Simulation summary

Crystal	Symmetry	Case	observed	Method	Remark	Result
PbTa2O6	P-31m	-	-	DFT-PBEsol	-	energy of formation -2.58 eV/atom
ZnInGaSe4	I-4	-	-	DFT (LDA)	-	energy of formation -0.59 eV/atom
rock-salt HfC	Fm-3m	-	-	vdW-DF-cx	without LO-TO splitting	top optical phonon 460 cm-1
InGa2P2As	P3m1	-	-	DFT-PBEsol	-	lattice constant a 4.001 Å; lattice constant c 9.827 Å; density 4.768 g/cm³; mean distance to the nearest neighbour 2.413 Å
zinc-blende CdTe	-	-	hole mass 0.63 m_e	LAK	-	hole mass (harmonic mean over directions) 0.213 m_e
zinc-blende AlAs	F-43m	+1.6% biaxial strain in the (111) plane	-	PBE+D3	-	hole mass (harmonic mean over directions) 0.221 m_e; energy relative to the unstrained cell 5.623 meV/atom; mean in-plane stress, positive in tension 2.400 GPa
Cs2GeCl6	Fm-3m	-	volume 29.56 Å³/atom (diffraction)	DFT-r2SCAN	-	volume 30.6 Å³/atom
ScCu2	I4/mmm	-	-	DFT-PBE	-	computed band gap 0.00 eV
2H-SiC	P63mc	+1.6% biaxial strain in the (11-20) plane	unstrained SiC (phase not stated): Poisson's ratio 0.17 (dense ceramic); unstrained SiC (α, P63mc): shear modulus 191 GPa (polycrystal, dynamic resonance), Young's modulus 440 GPa (particles)	DFT-PBEsol	-	shear modulus (Hill average) 180.1 GPa; Young's modulus (Hill average) 415.6 GPa; energy relative to the unstrained cell 8.702 meV/atom; mean in-plane stress, positive in tension 8.492 GPa; Poisson's ratio (Hill average) 0.154
WMoC	P3m1	-	-	DFT-r2SCAN	-	lowest optical phonon at the zone centre (negative if imaginary) 160.9 cm⁻¹; resistivity from phonons at 300 K (in the basal plane) 17.13 μΩ cm; resistivity from phonons at 300 K (along c) 10.01 μΩ cm; electron-phonon coupling constant λ 0.560; electrons' mean free path at 300 K 5.827 nm
NiCuRu	P3m1	-	-	DFT-PBEsol	-	energy of formation 0.18 eV/atom
fluorite CdF2	-	on the lattice of CaF2	unstrained CdF2 (Fm-3m): band gap 8.0 eV (approximate)	DFT (LDA)	-	computed band gap 2.96 eV
BeCu	R-3m	-	-	DFT-PBEsol	-	density of states within about 0.4 eV of the Fermi level 0.247 states/eV per atom; shear modulus (Hill average) 75.76 GPa; Young's modulus (Hill average) 195.5 GPa; elastic constant C11 297.2 GPa; elastic constant C12 100.4 GPa; elastic constant C13 67.09 GPa
vacancy-ordered double perovskite Cs2SnCl6	Fm-3m	-0.5% biaxial strain in the (001) plane	-	DFT-r2SCAN	-	energy relative to the unstrained cell 0.200 meV/atom; mean in-plane stress, positive in tension -0.101 GPa
TaWN	P3m1	-	-	vdW-DF-cx	-	density of states within about 0.2 eV of the Fermi level 0.582 states/eV per atom; mean Fermi velocity 6.292 10⁵ m/s
zinc-blende ZnSe	-	-	bulk modulus 62.4 GPa (zincblende)	DFT-PBEsol	-	bulk modulus 66 GPa
rhombohedral BaTiO3	R3m	-1.5% uniaxial strain along [0001]	unstrained BaTiO3 (R3m): volume 12.85 Å³/atom (diffraction)	DFT-PBE	-	volume 13.3 Å³/atom
α-Ta2C	P-3m1	-	-	DFT-PBEsol	without LO-TO splitting	top optical phonon 666 cm-1
hexagonal close-packed Sr	-	-	-	PET-OMAD-S (machine-learned potential)	without LO-TO splitting	top optical phonon 97 cm-1
ScAlN2	P-4m2	-	-	DFT-HSE06	-	computed band gap 3.39 eV
CoCuAl2	Fm-3m	-	-	PET-OMAD-S (machine-learned potential)	-	volume 12.0 Å³/atom
TiTaRu2	P4/mmm	-	-	DFT-PBEsol	-	volume 14.8 Å³/atom
rock-salt TaC	-	at 8 GPa	-	DFT (LDA)	-	density of states within about 0.2 eV of the Fermi level 0.294 states/eV per atom; mean Fermi velocity 10.12 10⁵ m/s
Li8SeS3	Pm-3m	-	-	PBEsol+D3	doubtful: it includes the strain energy of another functional's geometry	energy of mixing from Li2S and Li2Se in the Fm-3m structure 5.248 meV/atom
TiMo2	P-3m1	-	-	PBE+SOC	-	density of states within about 0.2 eV of the Fermi level 1.029 states/eV per atom; mean Fermi velocity 3.964 10⁵ m/s
antifluorite Li2Te	Fm-3m	+2.4% uniaxial strain along [111]	-	DFT-PBEsol	-	computed band gap 2.28 eV
HfSiSe	P4/nmm	on the lattice of HfSiS	-	DFT-r2SCAN	-	density of states within about 0.2 eV of the Fermi level 0.110 states/eV per atom
antifluorite Rb2S	Fm-3m	-	-	DFT-HSE06	-	computed band gap 3.03 eV
In2AlP2Sb	I-4m2	on the lattice of In2AlAs2Sb	-	DFT (LDA)	doubtful: the gap is so narrow that the bands may be crossed or inverted	computed smallest direct gap 0.073 eV
LiMg2P2	I4/mmm	-	-	DFT-PBEsol	-	volume 19.3 Å³/atom
alpha-Ti	-	-	resistivity 42 μΩ cm (bulk)	DFT-PBEsol	-	phonon-limited resistivity at 300 K 50.8 μΩ cm
HfNiGe	F-43m	-	-	DFT-r2SCAN	-	volume 16.4 Å³/atom